DFT results

Compound  Symmetry  Method  Formation energy [eV per atom]  measured
Pb$_{2}$SnF$_{6}$  Cm, monoclinic  DFT (r2SCAN)  -2.5  -
Li7Sn2  Cmmm  DFT (r2SCAN)  -0.4  formation enthalpy -360.9 kJ/mol (powder, calorimetry)
tetragonal antiperovskite Cr$_{3}$AsN  -  DFT (r2SCAN)  -0.4  -
ScVNi$_{2}$Sb$_{2}$  I$\bar{4}$2d, tetragonal  DFT (r2SCAN)  -0.6  -
Ca$_{2}$C$_{3}$  P2$_{1}$/c, monoclinic  DFT (r2SCAN)  -0.3  -
GeAsF7  R3m  r²SCAN+rVV10  -2.4  -
Ba$_{2}$Cu$_{4}$Th$_{3}$S$_{10}$  Fmm2, orthorhombic  DFT (r2SCAN)  -1.7  -
potassium fluoborate  P4/n, tetragonal  DFT (r2SCAN)  -3.2  KBF4 (Pnma): formation enthalpy -1887 kJ/mol (single crystal, 298 K, reaction calorimetry)
Li2FeS2  C2/m  DFT (r2SCAN)  -1.0  -
Cs$_{2}$SbCl$_{6}$  P4/mmm, tetragonal  DFT (r2SCAN)  -1.6  -
Rb$_{2}$MnClF$_{4}$  P4/mmm, tetragonal  r²SCAN+U  -2.7  -
Li$_{2}$GeVO$_{5}$  P4/nmm, tetragonal  r²SCAN+rVV10  -2.3  -
Ba$_{3}$OsON$_{4}$  I4/mcm, tetragonal  DFT (r2SCAN)  -1.2  -
bismuth sulfide chloride  P6$_{3}$mc, hexagonal  r²SCAN+rVV10  -0.8  BiSCl (Pnma): formation enthalpy -207.5 kJ/mol (powder, 298 K, decomposition pressure measurements)
Na3FeO2  Fmmm  DFT (r2SCAN)  -1.2  -
KTaF6  F-43m  r²SCAN+rVV10  -3.4  -
Pb$_{2}$CoTeO$_{6}$  R$\bar{3}$, rhombohedral  r²SCAN+U  -1.3  -
TlNbSe$_{3}$  Cmc2$_{1}$, orthorhombic  DFT (r2SCAN)  -0.7  -
Y$_{2}$MnFe$_{3}$S$_{6}$  C2/m, monoclinic  DFT (r2SCAN)  -1.2  -
CsAs3O4Cl2  C2  r²SCANh  -1.4  -
TiSnO4  P2/c  DFT (r2SCAN)  -2.6  -
SrNi$_{3}$Ge$_{2}$  P6$_{3}$/mmc, hexagonal  DFT (r2SCAN)  -0.5  -
ordered In$_{0.5}$Al$_{0.5}$Br$_{2}$  I4$_{1}$/a, tetragonal  r²SCAN+rVV10  -1.1  -
Ti$_{3}$VFe$_{2}$P$_{3}$  Amm2, orthorhombic  DFT (PBE)  -1.1  -
La2Ni5C3  P4/mbm  r²SCAN+rVV10  -0.3  -
Cs$_{2}$BiInF$_{6}$  Fm$\bar{3}$m, cubic  DFT (r2SCAN)  -2.6  -
Li$_{3}$Lu$_{3}$SnGe$_{2}$  P$\bar{6}$2m, hexagonal  DFT (r2SCAN)  -0.7  -
BaLaFe7  R-3m  DFT (r2SCAN)  0.3  -
La$_{4}$Mn$_{3}$O$_{12}$  Im$\bar{3}$m, cubic  DFT (r2SCAN)  -2.9  -
IrI2Cl  C2/m  r²SCAN+rVV10  -0.4  -
Sc$_{2}$Pd  P$\bar{6}$2m, hexagonal  DFT (PBE)  -0.6  -
EuCuBeSi$_{2}$  I$\bar{4}$m2, tetragonal  DFT (PBE)  -0.4  -